DFT results

[MACE-MPA-0 (machine-learned potential)] PbSb2O6-type calcium metaantimonate in P3̄1m: volume per atom = 13.9 Å3/atom [experiment: volume 13.27 Å³/atom (294 K, diffraction)]
[PET-OMAD-S (machine-learned potential)] Sn₂CGe in P4̄m2 (remark: without LO-TO splitting): maximum zone-center phonon frequency (no LO-TO splitting) = 508 cm-1
[GGA-PBE] Sr2ZrTiO6 in Pmm2, on the lattice of Ba2ZrTiO6: mean NN distance = 2.098 Å, average Sr-site bond length (12 nearest neighbors) = 2.951 Å
[GGA-PBE] rutile germania, +2.25% biaxial strain in the (001) plane: lowest zone-center optical phonon frequency (negative if imaginary) = 160.1 cm-1
[GGA-PBE] AlAgCs₂H₆ in Fm3̄m: volume per atom = 15.3 Å3/atom
[r2SCAN meta-GGA] gallium telluride (GaTe), ultrathin sheet: conduction band minimum below the vacuum level = 3.41 eV
[PET-OMat-S (machine-learned potential)] Sn4GeSTe4 in R3m (remark: without LO-TO splitting): maximum zone-center phonon frequency (no LO-TO splitting) = 196 cm-1
[rigid-ion Morse (force field)] zinc metasilicate (ZnSiO₃) in Imm2, +1% biaxial strain in the (010) plane: E_strain = 2.213 meV/atom, average in-plane stress (tensile positive) = 3.840 GPa
[SevenNet-l3i5 (machine-learned potential)] Nb₃Ti₃C₄Si₂ in P3m1: lowest zone-center optical phonon frequency (negative if imaginary) = 61.95 cm-1
[GGA-PBEsol] titanium aluminide (TiAl) in I4₁/amd: volume per atom = 16.0 Å3/atom
[optB86b-vdW] Zn₂CdO₃ in Imm2, -1.5% biaxial strain in the (001) plane (remark: doubtful: the gap is so narrow that the bands may be crossed or inverted): computed energy gap = 0.14 eV
[HSE06@PBE] Ba3HfZr2O9 in Cmmm, -3% biaxial strain in the (001) plane: computed energy gap = 5.10 eV
[LAK] LiBiV4O12 in P-1, at 10 GPa: computed direct band gap = 1.609 eV
[MEAM (force field)] Ni₃Co₃Fe₂ in P4̄m2: lowest zone-center optical phonon frequency (negative if imaginary) = 148.3 cm-1
[GGA-PBE] MgGa2O4 in R3m: volume per atom = 10.8 Å3/atom
[r2SCAN meta-GGA] Zr2Mo2C3Si in P63mc, +1.5% uniaxial strain along [1-100]: electronic DOS in a window of about ±0.4 eV centered on the Fermi energy = 0.360 states/eV per atom, E_strain = 2.688 meV/atom, σ_uniaxial (tensile > 0) = 4.359 GPa
[GGA-PBE] CaAgGe in P-62m, +1% biaxial strain in the (0001) plane: electronic DOS in a window of about ±0.2 eV centered on the Fermi energy = 0.602 states/eV per atom, E_strain = 1.216 meV/atom, average in-plane stress (tensile positive) = 0.860 GPa
[WC] Zn2SSe in P3m1: harmonic mean of the directional hole effective masses = 0.332 mₑ
[HSE03] ordered Ge₀.₂₅Si₀.₇₅ in P2₁/m, at 1.5 GPa: computed direct band gap = 0.687 eV
[DFT-LDA] CuCsCl₂ in Cmcm (remark: doubtful): harmonic mean of the directional hole effective masses = 2.192 mₑ
[rSCAN] murashkoite (iron monophosphide) (remark: doubtful): electronic DOS in a window of about ±0.2 eV centered on the Fermi energy = 0.083 states/eV per atom
[PET-MAD-S 1.6 (machine-learned potential)] IrPd₃La₂Ge₄ in P4mm: heat of formation = -0.90 eV atom⁻¹
[HSE06@PBE] Hf₃Se₅Te, ultrathin sheet, -1.6% uniaxial strain along a shortest lattice vector: computed direct band gap = 2.037 eV
[PET-OMat-S (machine-learned potential)] Fe2CoPt in R3m: elastic constant C11 = 268.8 GPa, elastic constant C12 = 136.5 GPa, elastic constant C13 = 138.1 GPa, elastic constant C33 = 283.2 GPa, elastic constant C44 = -35.59 GPa